Stillinger-Weber (force field) gives zinc-blende SeZn ((110) biaxial strain, ε = -2.25%) a volume of 22 Å³/atom. Experiment gives unstrained SeZn (F-43m) a volume of 22.55 Å³/atom (diffraction).
rev-vdW-DF2 predicts that Ga2NP in P-3m1 has a density ρ of 5.733 g/cc, an average nearest-neighbour interatomic distance of 2.304 angstrom, an a of 3.124 angstrom, a c of 6.319 angstrom and an avg. NN distance at the Ga site (3 neighbors) of 2.199 angstrom.
PBEsol predicts that N2SiZn in R3m has a calculated lowest direct band-gap energy E_dir of 0.600 eV.
PBEsol gives Fe2Ni5Pt in Pmm2 (+3% [001] uniaxial strain) a volume of 11 Å³/atom.
PBEsol predicts that rhombohedral BiFeO3 in R3c has a largest local spin magnetic moment μ_spin of 3.610 μ_B. In the lab, BiFeO3 (R3c) shows an ordered moment of 3.8 μB (for Fe, approximate).
PBEsol predicts that Li3AuO in Pm-3m has a volume of 12 Å³/atom.
PET-OMat-S (machine-learned potential) gives Mg4SSeTe2 in P-42m a volume of 29 Å³/atom.
r2SCAN+D3(BJ) gives HfTe2 in P6_3/mmc a density of states within about 0.2 eV of the Fermi energy of 0.177 states/eV per atom, a VRH shear modulus G of 17.28 GPa, an isotropic Young's modulus in the Voigt–Reuss–Hill (VRH) scheme of 43.70 GPa, a relative energy (octahedral 1T polymorph taken as zero) of 150.1 meV per atom and a Poisson's ratio (Voigt–Reuss–Hill average) of 0.264.
PBE predicts that TiCrC2 in P4/mmm (on the lattice of TiNbC2) has a magnetic moment per atom of 0.5 μ_B/atom.
PBE gives GaLiS2 in P-3m1 ((0001) biaxial strain, ε = +3%) a volume of 18 Å³/atom. When unstrained GaLiS2 (Pna21) is measured, the volume is 20.01 Å³/atom (diffraction).
PBEsol gives GaTi2 in P6_3/mmc a volume of 16 Å³/atom. In the lab, it shows a volume of 16.15 Å³/atom (diffraction).
PBEsol predicts that CoNi3Si4 in R3 (+2% [0001] uniaxial strain) has a density of states within about 0.2 eV of the Fermi energy of 0.289 states/eV per atom, a strain energy per atom of 3.088 meV per atom and a uniaxial stress (tension positive) of 4.446 GPa.
PBEsol predicts that Li2TaNbO6 in P4/mmm has an enthalpy of formation of -2.6 eV/atom.
AM05 gives HfV in P-6m2 (external pressure of 20 GPa) a magnetic moment per atom of 0.0 μ_B/atom.
HSE06@PBE predicts that MoRe2Se4 in P1 has a calculated lowest direct band-gap energy E_dir of 1.835 eV.
r2SCAN predicts that HgS in P6_3mc has a softest optical mode frequency at q = 0 (negative if unstable) of 20.49 cm⁻¹.